First-principles data

CaWF6 [R-3, #148]; r2SCAN; computed minimum direct band gap: 0.69 eV
ZnAlAsS [Pca2_1, #29]; HSE06; computed minimum direct band gap: 2.91 eV; computed band gap in the presence of spin-orbit coupling: 2.84 eV; ρ_calc: 3.87 g/cm^3; energy relative to competing phases: 7 meV atom⁻¹
K2MgSnTe4 [I-42m, #121]; HSE06; computed minimum direct band gap: 1.89 eV; computed band gap in the presence of spin-orbit coupling: 1.60 eV; ρ_calc: 4.33 g/cm^3; energy relative to competing phases: -18 meV atom⁻¹
chalcopyrite cadmium silicon arsenide; HSE06; computed minimum direct band gap: 1.51 eV; computed band gap in the presence of spin-orbit coupling: 1.47 eV [experiment: band gap 1.55 eV (chalcopyrite, at Γ), band gap 1.6 eV (chalcopyrite, 298 K)]
weberite-type Sm3TaO7 [C222_1, #20]; HSE06 (remark: 4f levels left out); computed minimum direct band gap: 5.37 eV
tricalcium uranate [R-3, #148]; HSE06; computed minimum direct band gap: 4.16 eV
Ca5Al2Sb6 [Pbam, #55]; HSE06; computed minimum direct band gap: 0.64 eV; computed band gap in the presence of spin-orbit coupling: 0.56 eV [experiment: optical gap 0.65 eV (Ca5Ga2As6 type, optical absorption)]
La2SnO5 [Pnma]; HSE06; computed minimum direct band gap: 4.43 eV; computed band gap in the presence of spin-orbit coupling: 4.43 eV
GaAl3N4 [Pm, #6]; r2SCANh; computed minimum direct band gap: 4.95 eV; computed band gap in the presence of spin-orbit coupling: 4.94 eV; ρ_calc: 4.05 g/cm^3; energy relative to competing phases: 5 meV atom⁻¹ [experiment: Al0.75Ga0.25N (alloy, wurtzite, P63mc): band gap 5.25 eV (film, 300 K, deep-UV photoluminescence)]
Ca3Ti2O7 [Cmc21]; HSE06; computed minimum direct band gap: 4.16 eV; ρ_calc: 3.83 g/cm^3; energy relative to competing phases: 25 meV atom⁻¹ [experiment: band gap 3.94 eV (single crystal, 300 K, optical absorption), density 3.75 g/cm³ (annealed at 1200 C)]
SnTaO3 [C2]; HSE06; computed minimum direct band gap: 0.10 eV; computed band gap in the presence of spin-orbit coupling: 0.00 eV
Cs2SiS3 [C2/m, #12]; HSE06; computed minimum direct band gap: 4.10 eV